First-principles data

compound  space group  functional  remark  net magnetic moment [μB per atom]  observed
NaSrAs  P-62m  r2SCAN  -  0.00  -
InAsSe3  Cmc2_1  rev-vdW-DF2  -  0.00  -
calcite-type FeBO3  R-3c  r2SCAN+U  -  0.00  -
GaSbO4·H2O  P-1  r2SCAN  -  0.00  -
As2O5  P212121  r2SCAN  -  0.00  -
Mn6Co5Ga  Cmmm  r2SCAN  -  2.26  -
Cu2Sb-type MnAlGe  P4/nmm  r2SCAN  -  0.80  saturation moment per atom = 0.567 μB (Cu2Sb type)
Tc2FeSi  Fm-3m  r2SCAN  -  0.00  -
HfFeSb  Pnma  r2SCAN  -  0.00  -
chalcopyrite BeGeP2  -  r2SCAN  -  0.00  -
rhombohedral NiSe  -  r2SCAN+rVV10  the magnetic order is undecided  0.00  -
L21 ScCu2Al  -  r2SCAN  -  0.00  -
AgWO4  P-1  r2SCAN+U  -  0.00  -
Mn2Ga5  P4/mbm  r2SCAN  the magnetic order is undecided  0.73  saturation moment per atom = 0.3871 μB (magnetisation measurement)
KCu2S3  Cmcm  r2SCAN+rVV10  -  0.00  -
TmMgZn  P-62m  r2SCAN+rVV10  4f moments left out  0.00  -
Hf2Zn  I4/mmm  r2SCAN  -  0.00  -
B2 TaW  -  r2SCAN  -  0.00  -
HfTiP  Pnma  r2SCAN  the magnetic order is undecided  0.07  -
SrV2O5  Pmmn  r2SCAN+U+rVV10  -  0.00  -
Tb3CoNi  C2/m  r2SCAN  4f moments left out  0.00  -
tsumoite (BiTe)  -  r2SCAN+rVV10  -  0.00  -
Cu2CdGeTeSe3  Cm  r2SCAN+rVV10  -  0.00  -
LiCoMnO4  Imma  r2SCAN  -  0.00  -